- Sc6TeO12 [R-3], (0001) surface: DFT-r2SCAN semi-local DFT electron affinity (EA) 2.94 eV, semi-local DFT ionization potential (IP) 7.25 eV
- double perovskite La₂MgGeO₆: DFT-r2SCAN static dielectric constant 25.7
- tetragonal Cs₂K₂TeO₅ [P4₂/mnm], nickel interstitial (Niᵢ): DFT-r2SCAN (remark: with the framework broken) Ni binding energy (one added atom) -1.56 eV
- monoclinic Ag₂MgSiSe₄ [Pc]: DFT-HSE06 computed minimum direct band gap 2.37 eV
- monoclinic Ag₂HgGeSe₃S (010) surface [Cm]: DFT-r2SCAN r2SCAN E_ads(H₂, molecular) -0.05 eV
- triclinic Bi₂₄RhSb₇S₄₈ (101) surface [P1]: r²SCAN+rVV10 surface energy per unit area 0.39 J/m2
- tetragonal Hf₅Si₄ [P4₁2₁2]: SCAN total magnetic moment per atom 0.00 μB per atom
- CaPdF6 [R-3]: DFT-r2SCAN V/N 14.2 Å³ per atom [lab value: volume = 14.18 Å³/atom (diffraction)]
- trigonal Fe₃AlSi₂ [P3̄m1]: DFT-r2SCAN average energy of a set of vacancies 1.23 eV
- tetragonal Rb₂Cu₂ZrS₄ [P4₂/mcm]: DFT-r2SCAN ε_elec from r2SCAN 4.83
- L12 Pd₃Sn (211) surface: DFT (LDA) WF 4.89 eV
- thortveitite-type Ca₂As₂O₇: an optimally tuned hybrid (PBE-based, with a spin-orbit correction) computed direct–fundamental bandgap difference (optimally tuned hybrid functional) 0.00 eV
- orthorhombic AlSb₃O₆ [Cmc2₁]: DFT-HSE06 E_form -1.58 eV/atom
- monoclinic Co₈NbRh₁₅S₃₂ [Cm]: DFT-r2SCAN V/N 16.9 Å³ per atom
- monoclinic LaIn₃S₆ [P2₁/m]: DFT-HSE06 computed minimum direct band gap 2.05 eV, computed band-gap energy (incl. SOC) 1.99 eV
- monoclinic Ag₂CdGeTe₃Se [Cm]: DFT-HSE06 hole Fermi surface complexity factor (HSE06) 1.0, hole mass mh along the lowest-mass direction with the HSE06 hybrid functional 0.17 m0, mh* in the heaviest direction (HSE06) 1.25 m0, smallest HSE06-calculated vertical energy distance from the hole band to the next band near the VB edge 0.07 eV, assured HSE06 complexity factor for holes 1.0, assured valence-band density of states effective mass at the HSE06 level 0.35 m0